Formula & Space group & System & Method & Remark & Result & experiment \\
\hline
tungsten disulfide & P6$_3$/mmc, #194 & under an applied pressure of 2 GPa & HSE06 & - & calculated smallest direct gap 2.393 eV & WS2 (P63/mmc) at ambient pressure: smallest direct gap = 1.98 eV (300 K, A exciton transition energy, exciton binding not added) \\
ordered Mg$_{0.5}$Zn$_{0.5}$SiO$_3$ & Cm, #8 & -1% strain applied along the [010] axis & PET-OMat-S (machine-learned potential) & - & energy relative to the unstrained cell 0.956 meV/atom; uniaxial stress, positive in tension -2.935 GPa & - \\
ytterbium & Im$\bar{3}$m, #229 & - & PBE & doubtful & lattice constant a 4.064 Å; density 8.560 g/cm³; mean distance to the nearest neighbour 3.520 Å; shortest distance from Yb to another atom 3.520 Å & Yb (fcc, Fm-3m): density = 7.01 g/cm³ \\
cubic NbO$_3$Sr & - & +2% strain applied along the [001] axis & PBEsol & - & volume 13 Å³ per atom & unstrained NbO3Sr (Pnma): volume = 13.07 Å³/atom (diffraction) \\
ordered Mn$_3$In$_{0.5}$Ga$_{0.5}$C & P4/mmm, #123 & - & AM05 & doubtful: it includes the strain energy of another functional's geometry & formation energy -0.1 eV per atom & - \\
BiCu$_4$In & P$\bar{6}$m2, #187 & under an applied pressure of 12 GPa & PBE & - & volume 15 Å³ per atom & - \\
HfN$_3$NbTi & P$\bar{3}$m1, #164 & +3% strain applied along the [0001] axis & r2SCAN & - & mean transverse strain -1.002 % & - \\
Ge$_7$Si$_4$Sn & Cm, #8 & - & PET-OMat-S (machine-learned potential) & - & volume 24 Å³ per atom & - \\
MgO$_4$SiZn & Imma, #74 & +1.2% strain applied along the [001] axis & SevenNet-0 (machine-learned potential) & - & energy relative to the unstrained cell 0.803 meV/atom; uniaxial stress, positive in tension 2.163 GPa & - \\
ordered AlSe$_{0.625}$S$_{0.375}$ & P3m1, #156 & using the Ga$_8$Se$_5$S$_3$ cell parameters & PBEsol+D3 & - & calculated band gap 0.9 eV & - \\
B$_2$FeNi & I$\bar{4}$m2, #119 & (100)-plane biaxial strain: +3.6%, cell clamped out of plane & vdW-DF-C09 & - & density of states within about 0.2 eV of the Fermi level 0.656 states/eV per atom; spin polarisation near the Fermi level -23.66 %; largest spin moment on one atom 1.435 μB & - \\
Cs4BiTaCl12 & P-3m1 & - & HSEsol & - & calculated band gap 2.3 eV & - \\
ilmenite-type magnesium metastannate & R$\bar{3}$, #148 & - & rigid-ion Morse (force field) & - & shear modulus (Hill average) 68.89 GPa; Young's modulus (Hill average) 179.2 GPa; elastic constant C11 286.4 GPa; elastic constant C12 115.7 GPa; elastic constant C13 84.26 GPa; elastic constant C33 225.7 GPa & - \\
ZrTiC2 & Pmmn & - & PBE & - & density of states within about 0.2 eV of the Fermi level 0.152 states/eV per atom & - \\
AuAg3Sn4 & P2/m & - & r2SCAN+rVV10 & doubtful: it includes the strain energy of another functional's geometry & formation energy 0.0 eV per atom & - \\
AlGa$_2$Sb$_3$ & Cm, #8 & Cm site ordering & r2SCAN & - & density 5.060 g/cm³; mean distance to the nearest neighbour 2.659 Å; lattice constant a 7.533 Å; lattice constant b 13.05 Å; lattice constant c 7.534 Å; β of the conventional cell 109.5 ° & - \\
Ga2BSb3 & P3m1 & - & PBE+D3(BJ) & - & density of states within about 0.2 eV of the Fermi level 0.039 states/eV per atom & - \\
ordered Cd$_{0.25}$Zn$_{0.75}$O & Cm, #8 & - & PBEsol & - & calculated band gap 0.2 eV & Cd0.25Zn0.75O (alloy, P63mc): band gap = 2.46 eV (film, near-band-edge luminescence) \\
Bi$_2$OSi$_2$ & I4/mmm, #139 & using the Si$_2$Sb$_2$O cell parameters & PBE & - & mean distance to the nearest neighbour 2.074 Å; mean distance from the Bi site to its 4 nearest neighbours 2.742 Å & - \\
LaY3O6 & R3 & -1% biaxial strain in the (0001) plane & PBEsol & - & lattice constant a 5.799 Å; lattice constant c 15.19 Å; density 5.648 g/cm³; mean distance to the nearest neighbour 2.226 Å; shortest distance from O to its first shell of neighbours 2.205 Å; longest distance from O to its first shell of neighbours 2.535 Å & - \\
AgCu$_2$Ge & Pm, #6 & -3% strain applied along the [010] axis & PBE & - & density of states within about 0.2 eV of the Fermi level 0.286 states/eV per atom; uniaxial stress, positive in tension -1.905 GPa & - \\
Ce3Ga & Pm-3m & at 1 GPa & LDA & - & lowest optical phonon at the zone centre (negative if imaginary) 40.52 cm⁻¹ & - \\
Ba$_3$GaO$_7$P & P6$_3$mc, #186 & - & PBE & - & electron effective mass 0.50 electron masses & - \\
MnTiO3 & R3c & -1.5% biaxial strain in the (0001) plane & PBE & doubtful & electron effective mass 2.59 electron masses & - \\